Simulation summary

According to r²SCAN+D3(BJ), La2Te2S [R-3m] (+1.5% biaxial strain in the (0001) plane) has an average volume per atom of 36 Å3/atom.
According to r²SCAN, Ga₃Co₄Cr [#47] (remark: doubtful) has an average volume per atom of 12 Å3/atom.
According to PBEsol, ordered Zr₅Cu₂In₀.₅Ga₀.₅ [#65] (pressurized to 10 GPa) has an average volume per atom of 17 Å3/atom.
At the HSE06 level, ZnMgC [#215] shows an average volume per atom of 12 Å3/atom.
At the r²SCAN level, Ta4SnC2As [P-6m2] (+2.4% biaxial strain in the (0001) plane) shows an average volume per atom of 15 Å3/atom.
According to PET-OMAD-S (machine-learned potential), WZr₃N₆ [#36] has an average volume per atom of 12 Å3/atom.
At the rVV10 level, α-perfluoromethane (pressurized to 4 GPa) shows an average volume per atom of 10 Å3/atom. In experiments on CF4 (C2/c) at ambient pressure, the volume is 13.28 Å³/atom (diffraction).
At the PBEsol level, Ga₄AgCuNi₆ [#139] (ε_biax = +1% in the (100) plane) shows an average volume per atom of 12 Å3/atom.
According to r²SCAN, Cu4SnPbS4Se2 [Cm] has an average volume per atom of 22 Å3/atom.
At the r²SCAN+D3(BJ) level, stannic sulfide [#166] shows an average volume per atom of 23 Å3/atom.
According to r²SCAN-L, NiPdCo₆ [#25] has an average volume per atom of 11 Å3/atom.
At the r²SCAN level, AgScSiSe4 [I-4] shows an average volume per atom of 26 Å3/atom.
At the PBEsol level, V₂Hf₂C₃N [#166] shows an average volume per atom of 10 Å3/atom.
According to MACE-MPA-0 (machine-learned potential), neptunium dihydride [#225] (remark: not the ground state) has an average volume per atom of 12 Å3/atom.
According to r²SCAN, SrPdF5 [Immm] has an average volume per atom of 17 Å3/atom.
At the PET-OMAD-S (machine-learned potential) level, ordered In₀.₅Al₀.₅P [#115] (pressurized to 2 GPa) shows an average volume per atom of 22 Å3/atom.
At the SCAN+rVV10 level, Cu₃Nb₄ [#191] (remark: doubtful: the cell isn't fully relaxed) shows an average volume per atom of 15 Å3/atom.
According to r²SCAN, TaPb₂O₄ [#139] has an average volume per atom of 15 Å3/atom.
At the r²SCAN level, AuIn5S4Se4 [P-42m] shows an average volume per atom of 27 Å3/atom.
According to HSE06, PbCsGeO₃F [#187] has an average volume per atom of 22 Å3/atom.
At the LDA level, α-elemental iron (ferromagnetic alignment) shows an average volume per atom of 10 Å3/atom. When Fe (Im-3m) is measured, the volume is 11.78 Å³/atom (diffraction).
At the r²SCAN level, rubidium tribromide [#166] shows an average volume per atom of 53 Å3/atom.
At the SevenNet-0 (machine-learned potential) level, Cr3BP [Cmcm] (remark: doubtful: it relaxed to a cell whose proportions differ from the given one's by over 8%) shows an average volume per atom of 10 Å3/atom.
According to SevenNet-l3i5 (machine-learned potential), PbGe₂Br₆ [#12] has an average volume per atom of 49 Å3/atom.
According to PBEsol, HfHgN₂ [#156] has an average volume per atom of 14 Å3/atom.
According to HSEsol, Al₈Cu [#139] (ε_biax = +2% in the (001) plane) has an average volume per atom of 16 Å3/atom.
According to r²SCAN+D3(BJ), In₅Ag [#140] (pressurized to 2 GPa) has an average volume per atom of 23 Å3/atom.
According to PBEsol, PdPtBi2O8 [P2/m] (+1% biaxial strain in the (100) plane) has an average volume per atom of 13 Å3/atom.
At the r²SCAN level, V₃C [#63] shows an average volume per atom of 11 Å3/atom.
At the PBEsol level, Pb₅Be₂S₅Se₂ [#8] shows an average volume per atom of 25 Å3/atom.
At the r²SCAN level, ordered Ta₀.₂Nb₀.₈N [#166] shows an average volume per atom of 11 Å3/atom.
According to GAM, PdMoTiHf [#99] has an average volume per atom of 17 Å3/atom.